Simulation summary

[SevenNet-0 (machine-learned potential)] rosiaite-type NiSb2O6 [P-31m]: lowest optical phonon frequency at Γ (imaginary shown as negative) = 99.97 1/cm
[GGA-PBE] MgZnO2 [Cmmm], +1.6% biaxial strain in the (001) plane, other dimensions held: lowest optical phonon frequency at Γ (imaginary shown as negative) = 78.04 1/cm
[MACE-MPA-0 (machine-learned potential)] Cu4Ni3 [I4/mmm]: lowest optical phonon frequency at Γ (imaginary shown as negative) = 78.00 1/cm
[PET-OMat-S+D3(BJ) (machine-learned potential)] InGa4AlAs6 [R3]: lowest optical phonon frequency at Γ (imaginary shown as negative) = 47.89 1/cm
[r²SCAN] TaC [P63/mmc]: lowest optical phonon frequency at Γ (imaginary shown as negative) = 173.4 1/cm
[PET-OMAD-S+D3(BJ) (machine-learned potential)] AlBNP [P-6m2]: lowest optical phonon frequency at Γ (imaginary shown as negative) = 74.84 1/cm
[r²SCAN] α-Ge3N4: lowest optical phonon frequency at Γ (imaginary shown as negative) = 117.8 1/cm, mean electronic dielectric constant ε_∞ = 4.784, long-wavelength refractive index n_∞ averaged over polarisation directions = 2.187, double refraction (n_e − n_o) = -0.011; vs measured: Ge3N4 (Fd-3m): refractive index = 2.4 (Brillouin scattering combined with laser ultrasonics)
[GFN1-xTB (tight binding)] wurtzite InN: lowest optical phonon frequency at Γ (imaginary shown as negative) = 67.84 1/cm
[PBE+D3] wurtzite InSb [P63mc]: lowest optical phonon frequency at Γ (imaginary shown as negative) = 28.50 1/cm
[SCC-DFTB (tight binding)] R8 Si [R-3], +0.5% biaxial strain in the (0001) plane: lowest optical phonon frequency at Γ (imaginary shown as negative) = 135.2 1/cm
[PET-OMat-S (machine-learned potential)] CoLa3Br3 [Pm-3m]: lowest optical phonon frequency at Γ (imaginary shown as negative) = -48.13 1/cm
[MACE-MPA-0 (machine-learned potential)] Zn3PbS4 [R3m]: lowest optical phonon frequency at Γ (imaginary shown as negative) = 13.74 1/cm
[SevenNet-0 (machine-learned potential)] Sn6CoAu5 [P-3m1]: lowest optical phonon frequency at Γ (imaginary shown as negative) = 22.05 1/cm
[MACE-MPA-0 (machine-learned potential)] NbHf3O8 [I-42m]: lowest optical phonon frequency at Γ (imaginary shown as negative) = 78.08 1/cm
[PET-OMat-S (machine-learned potential)] FeSi-type RuSi [P213], at 3 GPa: lowest optical phonon frequency at Γ (imaginary shown as negative) = 129.7 1/cm
[MACE-MPA-0 (machine-learned potential)] Sn2ZnCdO6 [R3]: lowest optical phonon frequency at Γ (imaginary shown as negative) = 101.1 1/cm